When the (110) facet of In3AsP2 in P4mm, #99 (11.3 Å film) is calculated with r²SCAN, the total DOS at the Fermi energy is 0.334 states/eV per atom.
We ran LDA on a sheet of Ga2TeSe in Cm (1 layer) and found that its calculated minimum direct energy gap is 1.616 eV. Experimentally, GaTe0.5Se0.5 (alloy, monoclinic, C2/m) has a band gap of 1.8 eV (nanostructure, photoluminescence).
We ran PBEsol on Ge incorporated on the In sublattice (Ge(In)) (site 2 of 2) in AlGa3In2N6 in Cm, #8 (1 in 6) and found that its a-axis length is 12.07 Å, its cell length b is 3.264 Å, its lattice parameter c is 7.786 Å, its mean distance between the dopant and its 4 nearest neighbours is 1.907 Å and its ΔV/V (per-atom volumes) is -1.063 %.
When ordered Si0.25Ge0.75O2 in C2, #5 is calculated with PBEsol, the volume per atom is 15 Å³ per atom.
When an atomically thin sheet of Sn2GeTe3Se3 is calculated with PET-MAD-S 1.6 (machine-learned potential), the mixing energy relative to isostructural Sn2GeSe6 and Sn2GeTe6 sheets is 29.62 meV atom⁻¹.
We ran PBEsol on Cu2NiCo in Pmm2, #25 (remark: doubtful: it includes the strain energy of another functional's geometry) and found that its enthalpy of formation is 0.1 eV atom⁻¹.
We ran PBEsol on ordered W0.4Mo0.6 in Fmmm, #69 and found that its volume per atom is 16 Å³ per atom.
We ran PBEsol on a neutral native C interstitial (C(i)) in Re2C in P63/mmc, #194 (24-atom cell, Re-rich) and found that its defect formation enthalpy ΔHf is 3.3 eV.